DFT results

DFT-PBE predicts that BrClInK (space group P4mm, tetragonal) (-1% isotropic strain within the (100) plane) has a mean atomic volume of 29.3 Å³ per atom.

MACE-MPA-0 (machine-learned potential) gives stannite-type Cu₂HgSe₄Sn a mean atomic volume of 25.5 Å³ per atom. As measured, it has a volume of 24.25 Å³/atom (diffraction).